First-principles data

Crystal  Space group  System  experiment  Functional  Remark  Result
In2GeS  I-42d  -  -  AMSET without the carriers' screening of phonons (r²SCAN's bands fitted to HSE06's, with spin-orbit coupling)  -  μ_h (AMSET, 600 K) 13 cm²/Vs; peak thermoelectric power factor (PF) for holes calculated with AMSET at 600 K 38.1 μW/(cm K²); thermoelectric power from AMSET for 10¹⁹ holes/cm³ at 600 K 542 μV K⁻¹; ZT_max (p-type, T = 600 K, κ_ph assumed) 1.23; μ_h (AMSET, 600 K, second-best axis) 13 cm²/Vs; inverse hole lifetime due to polar phonons in the impurity-free crystal at 600 K 99.3 per ps
Mg2Ge2SbP3  C2  -  -  DFT (r2SCAN)  -  r2SCAN phonon thermal conductivity in the a direction at 300 K from Boltzmann transport theory 11.66 W/(m K); κ_L along b at 300 K (r2SCAN, phonon BTE) 10.55 W/(m K); phonon thermal conductivity along the c axis at 300 K from r2SCAN Boltzmann transport calculations 12.53 W/(m K); phonon mean-free-path at a normalised accumulated thermal conductivity of 0.5 at 300 K (Peierls–Boltzmann equation, r²SCAN) 186.5 nm; r2SCAN-BTE orientationally averaged lattice thermal conductivity at 300 K in the isotopically pure limit 11.90 W/(m K); four-phonon scattering fraction for heat-carrying modes at 300 K from the Boltzmann transport equation with r2SCAN 6.6 %
In2SiO5  I41/amd  (0 0 1) facet  -  DFT (r2SCAN)  -  E_surf 1.14 J/m²
ScNi2Al  Fm-3m  -  -  r²SCAN+rVV10  -  net magnetization 0.00 μB per atom
LiAlTe2  I-42d  -  -  hybrid DFT (HSE06)  -  calculated minimum direct band gap 3.12 eV; calculated band gap with SOC 2.88 eV; theoretical density 4.00 g cm⁻³; energy relative to competing phases -54 meV per atom
YTa3O9  P21/m  -  -  Boltzmann equation in r²SCAN  -  fractional contribution of intermode tunnelling to κ_ph at T = 300 K from the phonon Boltzmann equation in r2SCAN 10.06 %; κ_L anisotropy (max/min) at 300 K from the r²SCAN phonon BTE 1.86; lattice thermal conductivity along the least conductive direction at 300 K (BTE, r2SCAN) 4.40 W/(m K); r2SCAN average phonon linewidth-to-frequency ratio at 300 K 2.2 %; lattice thermal conductivity (κ_xx + κ_yy + κ_zz)/3 at 300 K (r2SCAN, BTE) 5.87 W/(m K)
Hf3ZrO  P-1  -  -  Meep, on r²SCAN  -  ER of the wire-grid polarizer (WGP) at 365 nm 28.1 dB; wire-grid polarizer transmittance at 365 nm 66 %
Tl5Sb10As3S22  P1  -  -  DD-r²SCANH with spin-orbit coupling  -  energy by which the lowest direct gap exceeds the band gap with the DD-r2SCANH functional 0.12 eV
Zn3BeSe4  P-43m  temperature: 300, grain: 1  -  DFT (r2SCAN)  -  r2SCAN-BTE phonon thermal conductivity at 300 K, maximised over all directions 15.97 W/(m K); r2SCAN-BTE orientationally averaged lattice thermal conductivity at 300 K in the isotopically pure limit 17.24 W/(m K); four-phonon scattering fraction for heat-carrying modes at 300 K from the Boltzmann transport equation with r2SCAN 13.2 %; phonon mean-free-path at a normalised accumulated thermal conductivity of 0.5 at 300 K (Peierls–Boltzmann equation, r²SCAN) 125.2 nm; r2SCAN phonon thermal conductivity in the a direction at 300 K from Boltzmann transport theory 15.97 W/(m K); κ_L along b at 300 K (r2SCAN, phonon BTE) 15.97 W/(m K)
Mn2Pd9Sb  P4/mmm  -  -  DFT (r2SCAN)  -  net magnetization 0.80 μB per atom
2H-TaS2  P63/mmc  -  plasma energy = 2.98 eV (roughly, in the basal plane, from the integrated optical conductivity, on a single crystal)  r²SCAN, from the optical spectrum  -  Drude plasma energy ħω_p 3.00 eV
sulvanite Cu3NbSe4  P-43m  wavelength: 355, thickness: 2000, diameter: 80, bias: 5, gap: HSE06, bands: semilocal, electron mobility: 22, hole mobility: 50  -  HSE06, with r²SCAN's spin-orbit correction  with an input set by hand  calculated photodiode band gap 2.15 eV
CaLaPt2P2  P-6m2  -  -  DFT (r2SCAN)  -  V/N 20.5 A^3/atom
SrSc2O2  I4/mmm  (1 0 7) facet  -  DFT-PBEsol  -  E_surf 0.75 J/m²
Cu2GaAlTe4  I-4  (100) surface  -  DFT (r2SCAN)  -  E_surf 0.70 J/m²
SrPd2Bi2  P21/m  -  -  Meep, on r²SCAN  -  ER of the wire-grid polarizer (WGP) at 248 nm 23.6 dB; wire-grid polarizer transmittance at 248 nm 44 %